optB88-vdW gives a nanosheet of hafnium zirconium selenide HfZr₂Se₆ a theoretical band gap E_g of 0.7 eV.
HSEsol gives Pb5S2Te3 in I4/mmm a theoretical band gap E_g of 0.6 eV.
WC gives CrCl2 in Pnn2 a theoretical band gap E_g of 0.3 eV.
GW (G₀W₀@PBEsol) gives ordered Ge₀.₅Si₀.₅O₂ in Cmmm (under biaxial strain of +1% in the (100) plane) a theoretical band gap E_g of 4.7 eV.
HSE06@PBE predicts that Ge3Si3N8 in P-6 (+2% uniaxial strain along [0001], other dimensions held) has a theoretical band gap E_g of 4.1 eV.
r²SCAN predicts that the tin bismuth bromide Sn₂BiBr in Amm2 (at 1.5 GPa) has a theoretical band gap E_g of 0.0 eV.
HSE03 predicts that H4CuO2Cl2 in C2/m (remark: not the ground state) has a theoretical band gap E_g of 2.7 eV.
LDA gives TaMo4 in R-3m a theoretical band gap E_g of 0.0 eV.
PBEsol predicts that hexagonal GaN (under biaxial strain of +2% in the (0001) plane) has a theoretical band gap E_g of 1.7 eV. Experiment gives unstrained GaN (wurtzite, P63mc) a band gap of 3.5 eV.
LDA gives Tl₃AsSe₃ in R3m (remark: doubtful: the gap is so narrow that the bands may be crossed or inverted) a theoretical band gap E_g of 0.1 eV. In experiments on Tl3AsSe3 (R3m), the band gap is 1.3 eV.
LDA gives GeSnO4 in Cmmm a theoretical band gap E_g of 1.3 eV.
HSE06 predicts that Cs₃Cl₂Br in Immm (-3.6% strain applied along the [100] axis) has a theoretical band gap E_g of 5.8 eV.
GFN1-xTB (tight binding) gives InB₇P₈ in Pmm2 (at 3 GPa) (remark: doubtful: it relaxed to a cell whose proportions differ from the given one's by over 8%) a theoretical band gap E_g of 0.0 eV.
r²SCAN gives AsTe in Fm3̄m (under biaxial strain of +1% in the (111) plane) a theoretical band gap E_g of 0.0 eV.
r²SCAN predicts that ordered Bi₂Se₀.₅Te₂.₅ in Cm has a theoretical band gap E_g of 0.3 eV.
PBE gives NaI in Fm-3m (at 3 GPa) a theoretical band gap E_g of 4.2 eV. As measured, NaI (Fm-3m) at ambient pressure has a band gap of 5.9 eV.